[LAK] soda niter (NaNO₃): calculated band gap = 3.64 eV
[HSE06@PBE] ordered Sn₀.₅Ge₂.₅N₄ in R3̄m, -1% uniaxial strain parallel to [11̄00]: calculated band gap = 2.18 eV
[DFT-r2SCAN] LaPbAlNbO₆ in F4̄3m, (001) in-plane biaxial strain of -4.5%: calculated band gap = 0.00 eV
[rVV10] SnTiO₂Se in Pmm2, external pressure of 15 GPa: calculated band gap = 0.00 eV
[HSEsol] sinoite (Si₂N₂O): calculated band gap = 6.47 eV
[DFT-HSE06] Cd₂HgS₃ in I4̄m2: calculated band gap = 1.24 eV
[DFT-PBEsol] In₄TeSeS₂ in P3m1: calculated band gap = 0.00 eV
[optB88-vdW] CuMnO2 in P-1: calculated band gap = 0.66 eV
[DFT-HSE06] Ge2TiZrO6 in P4/mmm: calculated band gap = 2.67 eV
[DFT-PBEsol] Ag₂AuNbO₄ in P6̄m2: calculated band gap = 0.00 eV
[GW (G0W0 from PBE)] rock-salt SrO in Fm-3m: calculated band gap = 4.93 eV; vs observed: band gap 6.0 eV (NaCl type, approximate)
[DFT-PBE] HfNb4N5 in Immm, at 4 GPa: calculated band gap = 0.00 eV
[DFT-PBEsol] Al2PAs in P-4m2, +5.4% shear strain between [100] and [001]: calculated band gap = 0.85 eV
[SCAN] Li₈SnO₆ in R3̄, external pressure of 9 GPa: calculated band gap = 5.31 eV
[DFT-PBEsol] B27 TiSi, (010) in-plane biaxial strain of -1.5%: calculated band gap = 0.00 eV; vs observed: unstrained TiSi (Pnma): band gap 0 eV (metallic, no gap)
[HSE06@PBE] hexagonal LaCl3 in P63/m, +1.2% biaxial strain in the (0001) plane: calculated band gap = 6.49 eV; vs observed: unstrained LaCl3 (P63/m): band gap 7.0 eV
[PBE+D3(BJ)] ZrPtS₄ in P2/m, ε_biax = -3% in the (100) plane, all other strains zero: calculated band gap = 0.40 eV
[DFT-PBE] HfTi₂SiO₈ in C2/m, (001) in-plane biaxial strain of +1%: calculated band gap = 1.77 eV
[DFT-PBE] K₃TaV₂O₉ in P4/mmm (remark: doubtful: the gap is so narrow that the bands may be crossed or inverted): calculated band gap = 0.09 eV
[DFT-PBEsol] LaTaO4 in P-4m2: calculated band gap = 1.94 eV
[LAK] WVSe₄ in P6̄m2, -1.5% uniaxial strain parallel to [11̄00]: calculated band gap = 0.00 eV
[DFT-HSE06] TiSnSi₂O₈ in P3, ordered P3 structure with 100% unlike-atom pairs: calculated band gap = 4.80 eV
[HSE06@PBE] Li₅TaS₅ in C2/m: calculated band gap = 1.80 eV
[DFT-r2SCAN] AlZrTaC₃ in C2: calculated band gap = 0.00 eV
[DFT-PBE] Sc2ZrGeO7 in Cmc21: calculated band gap = 1.84 eV
[DFT-PBE] In₂GaAlN₄ in P3m1, ordered P3m1 structure with 30% unlike-atom pairs: calculated band gap = 0.41 eV
[GW (G0W0 from LDA)] ordered SnS₁.₅Se₀.₅ in P3m1: calculated band gap = 0.87 eV
[DFT-HSE06] rutile TiO2 in P42/mnm, -0.5% biaxial strain in the (001) plane: calculated band gap = 3.40 eV; vs observed: unstrained TiO2 (rutile, P42/mnm): band gap 3.1 eV
[DFT-PBE] clausthalite (PbSe), (111) in-plane biaxial strain of +1%: calculated band gap = 0.35 eV; vs observed: unstrained PbSe (Fm-3m): band gap 0.26 eV (295 K, optical absorption edge)
[DFT-PBEsol] chalcopyrite CdSnSb₂, (001) in-plane biaxial strain of +1.5%: calculated band gap = 0.00 eV
[DFT-r2SCAN] YSc2Ga2N5 in R-3m: calculated band gap = 1.36 eV
[HSE06@PBE] Li₂TaNbO₆ in R3, [0001] axis strained by +2%, remaining dimensions unchanged: calculated band gap = 5.41 eV